With r2SCAN+U, we obtain for SrMnO2 (C2/m) a calculated density of 5.24 g/cm^3.
Calculations on hexagonal lithium chromite (LiCrO2) (P63mc, #186) with r2SCAN+rVV10 yield an atomic volume of 8.7 Å³/atom. Experimentally, LiCrO2 (R-3m) has a volume of 8.76 Å³/atom (diffraction).
With r2SCAN+U, we obtain for triclinic F4 Li1 Ni1 (P1, #1) an E_f of -2.31 eV/atom.
With r2SCAN+rVV10, we obtain for CsTlSnSe3 (Cmc21) an E_f of -0.74 eV/atom.
Calculations on tetragonal Eu1 Li2 S4 Si1 (I-42m, #121) with DFT-r2SCAN yield an atomic volume of 20.0 Å³/atom.
With DFT-HSE06, we obtain for Li2Mg5Ni3O10 (P-1) an E_f of -2.13 eV/atom.
Calculations on CsBaBi (F-43m) with r2SCAN+rVV10 yield a K_0 of 17 GPa.
With DFT-r2SCAN, we obtain for orthorhombic antiperovskite Sr3SiO an E_f of -1.49 eV/atom.
With HSEsol, we obtain for cubic Cs1 K1 Na1 Sb1 (F-43m, #216) an E_f of -0.47 eV/atom.
Calculations on rhombohedral Ca3 Fe1 O4 (R-3m, #166) (transition: Curie) with r2SCAN+U fit to orders, mean field yield a mean-field Curie temperature from energy mapping of 89 K.
With r2SCAN+rVV10, we obtain for orthorhombic gallium oxide chloride (GaOCl) (Pmmn, #59) a calculated density of 4.23 g/cm^3, a formation energy ΔE_cp relative to the most competing phases of 2 meV atom⁻¹ and a cohesive energy per atom of 4.19 eV/atom.
With r2SCAN+U, we obtain for triclinic Ba3 Fe3 O12 Tl2 (P1, #1) an E_f of -1.80 eV/atom.
Calculations on tetragonal Cu1 O6 Ru1 Sr2 (I4/m, #87) with DFT-r2SCAN yield a magnetic moment per atom of 0.00 μB/atom.
With HSEsol, we obtain for orthorhombic La3 Sb1 Se3 (P2221, #17) a magnetic moment per atom of 0.00 μB/atom.
With DFT-r2SCAN, we obtain for rhombohedral Ba3 O9 Y4 (R32, #155) a calculated density of 5.55 g/cm^3, a formation energy ΔE_cp relative to the most competing phases of 24 meV atom⁻¹ and a cohesive energy per atom of 6.47 eV/atom.
Calculations on RbCuSe (Cmcm) with DFT-HSE06 yield a computed smallest direct gap of 3.04 eV.
With DFT-r2SCAN, we obtain for G-phase Ti6Ni16Ge7 a calculated density of 8.01 g/cm^3, a formation energy ΔE_cp relative to the most competing phases of 30 meV atom⁻¹, a cohesive energy per atom of 4.97 eV/atom and a N(E_F) of 0.59 per eV per atom.
Calculations on rhombohedral sodium hexafluorophosphate (NaPF6) (R-3, #148) with DFT-PBE yield a computed band-gap energy of 7.17 eV.
Calculations on cubic Gd1 H6 Mn2 (F-43m, #216) with DFT-r2SCAN yield a magnetic moment per atom of 0.00 μB/atom.
Calculations on monoclinic Cs4 O7 P2 (Cm, #8) with DFT-r2SCAN yield a magnetic moment per atom of 0.00 μB/atom.
Calculations on triclinic Cl6 Tc1 V1 (P-1, #2) (transition: Néel) with r2SCAN+U+rVV10 fit to orders, Monte Carlo yield a Néel point from a spin-model fit to magnetic orders of 97 K.
Calculations on orthorhombic Mg1 S2 Zn1 (Pna21, #33) with DFT-r2SCAN yield an E_f of -1.31 eV/atom.
With DFT-HSE06, we obtain for tetragonal calcium ethanedioate (CaC2O4) (P42/mnm, #136) a computed band-gap energy of 5.33 eV.
With PBEsol+DMFT at 600 K with U = 7.1 eV and a fixed double counting, paramagnetic, we obtain for monoclinic B10 Mn3 (C2/m, #12) (u: 7.1, double counting: fixed, kelvin: 600) an energy gap from paramagnetic DMFT of 0.0 eV, a mass enhancement m*/m from DFT+DMFT of 1.8, a DMFT Sommerfeld coefficient per mole of formula units of 18.4 mJ/(mol K²), a largest long-lived local moment along one axis in paramagnetic DMFT of 0.5 μB and a maximum instantaneous local moment along a single axis (DMFT) of 1.84 μB.